Simulation summary

At the PET-OMat-S+D3(BJ) (machine-learned potential) level, Cs<sub>2</sub>AuCuTe<sub>2</sub> (C2/m) shows a volume of 41.6 Å³/atom.

At the HISS level, FeAuGa2 (Pmma) (remark: doubtful: the run may have ended in a false, metastable or unconverged electronic or spin state) shows a density of states within about 0.4 eV of the Fermi level of 0.307 states/eV per atom, a spin polarisation near the Fermi level of -20.91 % and a largest spin moment on one atom of 2.474 μB.

At the DFT-PBEsol level, Cr<sub>3</sub>Fe<sub>3</sub>N<sub>2</sub> (P321) (m/n superlattice, m = 1, n = 1) shows a density of 7.504 g/cm³, a mean distance to the nearest neighbour of 1.887 Å, a lattice constant a of 4.586 Å, a lattice constant c of 4.271 Å, a mean distance from Cr to its 2 nearest neighbours of 1.885 Å and a mean distance from Fe to its 2 nearest neighbours of 1.888 Å.

Experimentally, TiAg (P4/mmm) has a volume of 17.17 Å³/atom (diffraction). According to MACE-MPA-0 (machine-learned potential), B11 TiAg has a volume of 17.6 Å³/atom.